Comparing methods with experiment: volume

(N2H5)2(C6O4Cl2) (P21/c). Calculations give 9.14 Å³/atom with r2SCAN+rVV10. Experiment gives 9.45 Å³/atom (198 K, diffraction).

N6SO2 (C2/c). Calculations give 14.1 Å³/atom with r2SCAN+rVV10. Measurements give 14.70 Å³/atom (150 K, diffraction).

C10H14N3O8P (P-1). Calculations give 9.31 Å³/atom with r2SCAN+rVV10. Measurements give 10.29 Å³/atom (298 K, diffraction).

Ba5Cd2Sb5F (Cmcm). Calculations give 33.88 Å³/atom with r2SCAN+rVV10. Experiment gives 33.53 Å³/atom (120 K, diffraction).

C6H6NBr (P21/m). Calculations give 10.53 Å³/atom with PET-OMAD-S+D3(BJ) (machine-learned potential), 11.32 Å³/atom with PET-OMat-S+D3(BJ) (machine-learned potential) and 11.16 Å³/atom with HSE06+D3(BJ). Measurements give 11.43 Å³/atom (120 K, diffraction).

CaTiF5 (C2/c). Calculations give 14.77 Å³/atom with PBEsol, 15.07 Å³/atom with HSE06 and 15.4 Å³/atom with PBE. Experiment gives 14.94 Å³/atom (293 K, diffraction).

KAuF6 (R-3m). Calculations give 15.13 Å³/atom with r2SCAN, 13.36 Å³/atom with LDA and 16.26 Å³/atom with HSE06. Experiment gives 14.83 Å³/atom (diffraction).

Na3Pt9B5 (Cmcm). Calculations give 14.2 Å³/atom with r2SCAN. In the lab it is 13.97 Å³/atom (diffraction).